{"formula": "zircon-type VLuO₄(110)", "sg": "I4₁/amd", "case": "film 10.0 angstroms in thickness", "xc": "BLYP", "computed bandgap [eV]": 2.71, "experiment": "bulk VLuO4 (I41/amd): band gap = 3.87 eV (luminescence excitation spectra)"}
{"formula": "In2PAs", "sg": "Cm", "xc": "PBE", "D_calc [g cm⁻³]": 5.009, "mean distance to the closest neighbouring atom [angstrom]": 2.601, "lattice parameter a [angstrom]": 7.418, "b-axis lattice constant [angstrom]": 12.86, "lattice constant c [angstrom]": 7.415, "β (conventional cell) [°]": 109.4}
{"formula": "MoSTe", "sg": "P3m1", "xc": "LDA", "remark": "doubtful: it includes the strain energy of another functional's geometry", "E_f [eV per atom]": -0.63}
{"formula": "Sc5AlN6", "sg": "P31m", "xc": "r2SCAN", "remark": "doubtful: it includes the strain energy of another functional's geometry", "E_f [eV per atom]": -1.95}